Simulation summary

intermetallic RuIrNi2Al4 in R-3m, #166
functional: SevenNet-0 (machine-learned potential)
G_H: 40.92 GPa
VRH-averaged elastic modulus E: 115.1 GPa
C11: 272.5 GPa
C12: 175.3 GPa
C13: 164.3 GPa
C33: 290.9 GPa

2H-zinc sulfide, +3% [1-100] uniaxial strain
functional: PET-OMAD-S (machine-learned potential)
energy relative to the unstrained structure: 4.993 meV/atom
applied uniaxial stress (σ > 0 for tension): 2.794 GPa

lithium copper silicide LiCuSi in P-62m, #189
functional: PBEsol
electronic DOS in a window of about ±0.2 eV centered on the Fermi energy: 0.327 states/eV per atom
G_H: 36.36 GPa
VRH-averaged elastic modulus E: 95.65 GPa
C11: 148.2 GPa
C12: 87.04 GPa
C13: 47.71 GPa

indium gallium sulfide InGaS3 in R-3, #148
functional: HSE06@PBE
theoretical E_g^dir: 1.303 eV
experiment: InGaS3 (P61): band gap 2.73 eV (imaging spectroscopic ellipsometry)

sodium silver fluoride Na5AgF6 in P2/m, #10
functional: PET-MAD-S 1.6 (machine-learned potential)
lowest zone-center optical phonon frequency (negative if imaginary): 73.55 cm^-1

cadmium zinc oxide Cd4ZnO5 in I4/mmm, #139
functional: PBE
mass density: 7.556 g/cm³
average nearest-neighbor distance ⟨d_NN⟩: 2.263 Å
cell length a: 3.347 Å
lattice parameter c: 23.35 Å
average Cd-site bond length (6 nearest neighbors): 2.373 Å

iridium cobalt nickel silicide IrCoNiSi6 in I4mm, #107
functional: AM05
electronic DOS in a window of about ±0.2 eV centered on the Fermi energy: 0.282 states/eV per atom

titanium zirconium tantalum silicide TiZr2TaSi4 in Pmm2, #25, +2.4% [010] uniaxial strain
functional: PET-OMAD-S (machine-learned potential)
atomic volume: 16.3 Å^3/atom